DFT results

## cubic K₂SiF₆, +3% [111] uniaxial strain
DFT-PBEsol results
V/N: 15 A^3/atom
experiment: unstrained K2SiF6 (Fm-3m): volume = 14.99 Å³/atom (diffraction)

## 2H-NbSe₂
rev-vdW-DF2 results
V/N: 22 A^3/atom
experiment: volume = 21.44 Å³/atom (diffraction)

## Ru (space group Fm-3m)
WC results
V/N: 13 A^3/atom
experiment: Ru (P63/mmc): volume = 13.57 Å³/atom (diffraction)

## BaPbSn₂O₆ (space group P4/mmm), +1.6% isotropic strain within the (001) plane
DFT-PBE results
V/N: 15 A^3/atom